DFT-r2SCAN gives the (010) surface of Sc2Te3 [P21/m] (4.1 Å film) a VBM depth below vacuum of 5.89 eV. BLYP predicts that the O_i^{0} defect in Mg1 Rh4 Sr1 [F-43m] (supercell of 24 atoms) has a DOS within ~0.4 eV of E_F of 1.038 states/eV per atom. DFT-PBEsol gives cubic dysprosium dihydride a magnetization M of 1.58 Bohr magnetons per atom. DFT-HSE06 gives Br2 Cl4 Rb2 Zr1 [C2/m] a calculated band gap of 4.55 eV. Experimentally, Br2 Cl4 Rb2 Zr1 (alloy, Fm-3m) has an optical gap of 3.78 eV (optical band gap). SOGGA predicts that the (100) surface of Cu1 Rh1 Sc1 Si2 [I-4m2] (d_slab = 5.7 Å) has a DOS within ~0.2 eV of E_F of 0.818 states/eV per atom. DFT-PBEsol gives the (11-20) surface of InSnSb [P63mc] (6.4 Å film) a surface energy of 0.38 J/m². HSE12 gives a (010) film of Al1 Ta3 (thickness ≈ 10 Å, indices referred to the ordered cell, Ga substituted for the outermost Al) a work function Φ of 4.54 eV. DFT-HSE06 gives the V_Sr^{0} defect in Ca6 Mg2 Sr1 [P4/mmm] (supercell of 36 atoms) a DOS within ~0.4 eV of E_F of 0.873 states/eV per atom. HISS predicts that the (11-20) surface of Ag2 Ca1 S2 [P-3m1] (d_slab = 4.1 Å) has a calculated band gap of 2.58 eV. DFT-HSE06 gives Ir6 Ti5 Zn1 [C2/m] a DOS within ~0.4 eV of E_F of 0.419 states/eV per atom. MACE-MPA-0 (machine-learned potential) gives the Al_Hg defect in Hg1 Se1 Te4 Zn4 [R3m] (1/4 substitution) an energy of substitution of -0.56 eV. DFT-r2SCAN predicts that Ni1 S3 Sn1 Ti1 [P21/m] has a calculated band gap of 0.00 eV. DFT-PBEsol predicts that the Ge_Ta^{0} defect (6-fold site) in Ge4 Ta3 Ti3 [C2] (30-atom host supercell, chemical potentials taken from the elemental phases) has a formation enthalpy of 2.94 eV. DFT (LDA) predicts that the V_Ga^{0} defect (next to 1 In and 3 Se) in Ga3 In1 S1 Se3 [R3m] (32-atom host supercell, chemical potentials taken from the elemental phases) (remark: doubtful: it includes the strain energy of another functional's geometry) has a formation enthalpy of 2.42 eV. DFT-r2SCAN gives the V_Bi^{0} defect (6-fold site) in Bi2 Rh3 S2 [R-3m] (supercell of 28 atoms) a mean outward NN displacement Δr around the defect of 0.087 Å and a largest host-atom relaxation distance of 0.105 Å. DFT-r2SCAN gives I1 Mg4 Pb8 Se11 [P-3m1] a lattice parameter a of 8.351 Å and a c lattice constant of 10.76 Å. DFT-r2SCAN predicts that the Hf_Ga defect (site 2 of 2) in monoclinic gallium sesquisulfide (1/12 substitution) has an energy of substitution of -0.37 eV. DFT-PBEsol gives the (100) surface of Co2 P2 Zr1 [I4/mmm] (d_slab = 7.3 Å) a mean NN distance of 2.239 Å, a film thickness t from the outermost nuclear positions of 5.828 Å and a smallest interatomic separation of 2.112 Å. DFT (LDA) predicts that the (010) surface of Co1 Ga1 Zr2 [P21/m] (d_slab = 5.6 Å) has a work function Φ of 3.75 eV. DFT (LDA) gives Ga3 In1 Rh4 Zr4 [Imm2] (remark: doubtful: it includes the strain energy of another functional's geometry) a ΔE_f of -0.68 eV atom⁻¹. DFT-HSE06 predicts that the (100) surface of MgLaCu2Al [I-4m2] (8.3 Å film) has a work function Φ of 3.37 eV. DFT-r2SCAN predicts that the (11-20) surface of Li1 Na1 O2 [P63/mmc] (d_slab = 4.9 Å) has a surface energy of 0.87 J/m². r2SCAN+SOC predicts that BaCaSb [P4/nmm] has a DOS within ~0.2 eV of E_F of 1.536 states/eV per atom. MS0 predicts that Ca substituting for Sr in SrMg6Al2 [P4/mmm] (1 in 4) has an energy of substitution of 0.27 eV.